formula	space group	system	expt.	method	remark	result
Cu2Ba2STeSe	Cm, no. 8	+1% equibiaxial strain in (001)	-	r2SCAN meta-GGA	-	volume 26.4 Å³/atom
Heusler TiFe2Sn	Fm-3m	-	volume 13.96 Å³/atom (diffraction)	DFT (PBEsol)	-	volume 13.2 Å³/atom
ordered Ga0.25Al0.75Sb0.25As0.75	R3m, no. 160	ε = -3.6% along [1-100], all other strain components zero	-	r2SCAN meta-GGA	without LO-TO splitting	top optical phonon 381 cm-1
SnCu2Ca	R-3m, no. 166	constrained to the CaPd2Sn lattice	-	r2SCAN meta-GGA	-	mean distance to the nearest neighbour 2.724 Å; mean distance from the Cu site to its 10 nearest neighbours 2.905 Å
ordered Cd0.75Zn0.25S0.75Te0.25	P3m1, no. 156	-	-	BEEF-vdW	-	lowest optical phonon at the zone centre (negative if imaginary) 23.18 cm⁻¹
ordered Cd0.4Mg0.6S0.6Se0.4	R3m, no. 160	-	-	HSE06 hybrid DFT	without LO-TO splitting	top optical phonon 371 cm-1
PtWZr6	I4/mmm, no. 139	pressurized to 3 GPa	-	PET-OMAD-S (machine-learned potential)	without LO-TO splitting	top optical phonon 198 cm-1
AuPd4	Fmmm, no. 69	-	-	r2SCAN meta-GGA	-	density of states within about 0.4 eV of the Fermi level 1.382 states/eV per atom; highest zone-centre vibration of the computed cell 204.4 cm⁻¹
ordered InAs0.75P0.25	Pm-3m, no. 221	-	-	DFT-LDA	-	volume 21.5 Å³/atom
PdCaTe	F-43m, no. 216	-	-	r2SCAN-L	-	volume 24.7 Å³/atom
Ta3In	P4/mmm	+2.4% biaxial strain in the (100) plane	-	DFT (PBEsol)	without LO-TO splitting	top optical phonon 178 cm-1
ordered Cd0.5Mg0.5S	Pmn2_1, no. 31	-1.2% [001] uniaxial strain	-	r2SCAN-L	-	volume 23.8 Å³/atom